Calculations on hafnium titanium niobium nitride (HfTiNbN3) (P3m1) ((0001) in-plane biaxial strain of -2.4%) with PET-MAD-S 1.6 (machine-learned potential) yield a strain-induced change in total energy of 12.30 meV/atom and an average in-plane stress (σ_xx + σ_yy)/2 (tensile > 0) of -7.759 GPa. Calculations on an atomically thin sheet of molybdenum ditelluride (in-plane strain: +4%, biaxial) with LAK yield an IP of 5.13 eV. With TPSS, we obtain for TaAlN2 (P-6) a DOS near E_F (about ±0.4 eV) of 0.205 states/eV per atom. Calculations on SnGeO4 (Cmmm) (+2% (001) biaxial strain, out-of-plane dimension fixed) with PBE (remark: without LO-TO splitting) yield a maximum zone-center phonon frequency (no LO-TO splitting) of 698 cm^-1. With PET-OMAD-S (machine-learned potential), we obtain for Sn4Ge3C (Pm) a formation energy of 0.37 eV/atom. With r2SCAN, we obtain for body-centered cubic niobium metal a DOS near E_F (about ±0.2 eV) of 1.447 states/eV per atom and a mean Fermi speed of 5.825 10⁵ m/s. Calculations on intermetallic MnFePtAl (F-43m) with PBE yield a total magnetic moment per atom of 1.01 μB per atom. Calculations on calcite-type scandium borate (R-3c) ((11-20) in-plane biaxial strain of -2%) with PBE yield a strain-induced change in total energy of 7.904 meV/atom and an average in-plane stress (σ_xx + σ_yy)/2 (tensile > 0) of -6.030 GPa. With PBEsol, we obtain for GeSn5 (P3m1) (-3% uniaxial strain parallel to [0001]) a DOS near E_F (about ±0.2 eV) of 0.096 states/eV per atom, a strain-induced change in total energy of 7.084 meV/atom and a uniaxial stress σ (positive in tension) of -2.168 GPa. With LDA, we obtain for AlB3P4 (P-43m) an atomic volume of 13.5 Å^3/atom. With GFN1-xTB (tight binding), we obtain for tin silicide (Sn3Si5) (Pmm2) an elastic-constant Debye temperature T_D of 293.6 K. With PBE, we obtain for tetragonal hafnium dioxide ((001) in-plane biaxial strain of +3%) a m_e* of 0.77 m_e. Calculations on PbZrO2Se (P4/mmm) with PET-OMat-S (machine-learned potential) yield a lowest zone-center optical phonon frequency (negative if imaginary) of -173.5 cm^-1. Calculations on zirconium titanium silicide (ZrTi3Si4) (Cc) ((001) in-plane biaxial strain of +1.5%) with PET-MAD-S 1.6 (machine-learned potential) yield a strain-induced change in total energy of 6.261 meV/atom and an average in-plane stress (σ_xx + σ_yy)/2 (tensile > 0) of 4.184 GPa. Calculations on Hg2Cd3S2Se3 (R3m) with PBEsol yield an atomic volume of 27.1 Å^3/atom. With PBE, we obtain for zinc cadmium tin oxide (ZnCdSn2O6) (R3) a lattice parameter a of 5.472 Å, a c-axis lattice parameter of 14.68 Å, a ρ of 6.689 g/cm³, an average distance from each atom to its closest neighbor of 2.084 Å, a minimum first-shell distance around Zn of 2.070 Å and a distance from zinc to the furthest atom in its first coordination sphere of 2.070 Å. With SevenNet-l3i5 (machine-learned potential), we obtain for gallium aluminum phosphide (GaAlP2) (P-4m2) (in the GaAlAs2 lattice) a lowest zone-center optical phonon frequency (negative if imaginary) of 140.7 cm^-1. With PBEsol, we obtain for wurtzite AlSb (P63mc) (+0.75% biaxial strain in the (0001) plane) (remark: doubtful) a mean clamped-ion dielectric constant of 11.83 and a long-wavelength index of refraction (isotropic average) of 3.440. As measured, unstrained AlSb (F-43m) has a refractive index of 3.4 (approximate). As measured, unstrained AlSb (cubic, F-43m) has an electronic permittivity of 9.88. Calculations on Sn2SSe (Amm2) with rev-vdW-DF2 (remark: doubtful) yield a hole effective mass (harmonic mean over directions) of 0.121 m_e. Calculations on intermetallic Ni3Au2Cd3 (Pmmm) ([100]–[001] shear strain: +3.38%) with r2SCAN yield a DOS near E_F (about ±0.2 eV) of 0.394 states/eV per atom. With PBEsol, we obtain for gallium indium oxide (GaInO3) (R32) (-0.75% uniaxial strain parallel to [0001]) an atomic volume of 11.2 Å^3/atom. Experimentally, unstrained GaInO3 (P63/mmc) has a volume of 11.42 Å³/atom (diffraction). Calculations on Cs2AuScCl6 (P-3m1) with PET-OMat-S (machine-learned potential) yield an atomic volume of 31.6 Å^3/atom. With r2SCAN, we obtain for fcc Ir (Fm-3m) (at 20 GPa) a DOS near E_F (about ±0.2 eV) of 0.824 states/eV per atom, a mean Fermi speed of 8.579 10⁵ m/s and a m.p. of 3189 K. As measured, Ir (Fm-3m) has a melting point of 2720 K (temperature on IPTS-68 scale). With PET-MAD-S 1.6 (machine-learned potential), we obtain for lithium copper aluminum nitride (Li2CuAlN2) (Pmn21) (remark: without LO-TO splitting) a maximum zone-center phonon frequency (no LO-TO splitting) of 778 cm^-1.